{"formula": "CrRuP", "sg": "Pnma", "case": "at 5 GPa", "xc": "DFT (r2SCAN)", "remark": "doubtful: the gap is so narrow that the bands may be crossed or inverted", "theoretical smallest direct gap [eV]": 0.274}
{"formula": "orthorhombic ordered AlP₀.₆₂₅As₀.₃₇₅", "sg": "Amm2", "case": "Amm2-type order, 54% pairs of dissimilar atoms", "xc": "SOGGA11", "energy relative to the Amm2 order with 38% unlike pairs [meV/atom]": 0.317}
{"formula": "monoclinic ordered Sc₀.₅Ga₀.₅N", "sg": "Cm", "xc": "DFT (r2SCAN)", "hole mass (harmonic mean over directions) [m_e]": 0.380}
{"formula": "K2HfRuO6", "sg": "Fm-3m", "xc": "DFT (PBEsol)", "remark": "doubtful", "bulk modulus [GPa]": 178}
{"formula": "ZnGa2SeTe3", "sg": "C2", "xc": "PBEsol+D3(BJ)", "remark": "doubtful: it includes the strain energy of another functional's geometry", "formation energy [eV/atom]": -0.32}
{"formula": "trigonal Sn₅S₇", "sg": "P3̄m1", "case": "(0001) plane strained biaxially by +1.6%", "xc": "r²SCAN+rVV10", "volume [Å³/atom]": 23.5}
{"formula": "trigonal TiK₂N₂", "sg": "P3̄m1", "xc": "N12-SX", "theoretical band gap [eV]": 0.00}
{"formula": "rhombohedral ordered Zn₀.₄Mg₀.₆S₀.₈Se₀.₂", "sg": "R3m", "xc": "DFT (r2SCAN)", "hole mass (harmonic mean over directions) [m_e]": 0.692}
{"formula": "rhombohedral CuScSe₂", "sg": "R3̄m", "xc": "SevenNet-0 (machine-learned potential)", "shear modulus (Hill average) [GPa]": 8.91, "Young's modulus (Hill average) [GPa]": 25.31, "elastic constant C11 [GPa]": 62.08, "elastic constant C12 [GPa]": 28.16, "elastic constant C13 [GPa]": 45.02, "elastic constant C33 [GPa]": 188.0}
{"formula": "Hg5S3Se2", "sg": "Cm", "case": "+2.4% uniaxial strain along [010]", "xc": "PET-OMAD-S (machine-learned potential)", "energy relative to the unstrained cell [meV/atom]": 1.989, "uniaxial stress, positive in tension [GPa]": 1.004}
{"formula": "rhombohedral Ga₃AuZr₂", "sg": "R3̄m", "case": "(112̄0) plane strained biaxially by +2.4%", "xc": "DFT (r2SCAN)", "theoretical band gap [eV]": 0.00}
{"formula": "trigonal ordered In₀.₂₅Ga₀.₇₅P₀.₇₅Sb₀.₂₅", "sg": "P3m1", "xc": "PET-MAD-S 1.6 (machine-learned potential)", "formation energy [eV/atom]": -0.34}
{"formula": "SnZnSe2", "sg": "P3m1", "case": "at 4 GPa", "xc": "evGW@r²SCAN", "theoretical smallest direct gap [eV]": 0.920}
{"formula": "orthorhombic Sc₄As₃S", "sg": "Cmmm", "xc": "DFT (PBEsol)", "formation energy [eV/atom]": -1.59}
{"formula": "ScNi", "sg": "Pm-3m", "xc": "PET-OMAD-S (machine-learned potential)", "shear modulus (Hill average) [GPa]": 46.70, "Young's modulus (Hill average) [GPa]": 122.8, "elastic constant C11 [GPa]": 160.4, "elastic constant C12 [GPa]": 85.93, "elastic constant C44 [GPa]": 54.32, "Poisson's ratio (Hill average)": 0.315}
{"formula": "orthorhombic ordered Cd₀.₅Hg₀.₂₅Zn₀.₂₅Se", "sg": "Ima2", "xc": "DFT (r2SCAN)", "theoretical band gap [eV]": 0.60}
{"formula": "tetragonal Nb₅Se₄", "sg": "I4/m", "case": "+3% biaxial strain parallel to (110), zero out-of-plane strain", "lab value": "unstrained Nb5Se4 (I4/m): band gap 0 eV (a metal, no gap)", "xc": "WC", "theoretical band gap [eV]": 0.00}
{"formula": "tetragonal TiPb₂O₄", "sg": "I4/mmm", "case": "P = 6 GPa", "xc": "DFT (PBEsol)", "theoretical smallest direct gap [eV]": 1.345}
{"formula": "rhombohedral ULa₆O₁₂", "sg": "R3̄", "case": "(0001) plane strained biaxially by +1.5%", "lab value": "unstrained ULa6O12 (R-3): volume 16.62 Å³/atom (diffraction)", "xc": "LDA+SOC", "volume [Å³/atom]": 16.1}
{"formula": "trigonal In₄Ag₃Ni₅", "sg": "P3m1", "xc": "MACE-MPA-0 (machine-learned potential)", "volume [Å³/atom]": 16.0}
{"formula": "Rb2CaMgBi2", "sg": "P-4m2", "xc": "optB88-vdW", "elastic Debye temperature [K]": 151.7}
{"formula": "half-Heusler BiPtTb", "xc": "BEEF-vdW", "volume [Å³/atom]": 26.7}
{"formula": "tetragonal FeCuSr₂O₃Se", "sg": "P4/nmm", "xc": "DFT (r2SCAN)", "magnetic moment [μB/atom]": 0.60}
{"formula": "tetragonal NiLuSi", "sg": "I4₁md", "case": "keeping the CeNiSi lattice", "xc": "MACE-MPA-0 (machine-learned potential)", "elastic constant C44 [GPa]": 32.91, "Poisson's ratio (Hill average)": 0.316, "longitudinal speed of sound in a polycrystal [km/s]": 3.798, "transverse speed of sound in a polycrystal [km/s]": 1.970, "elastic Debye temperature [K]": 245.8}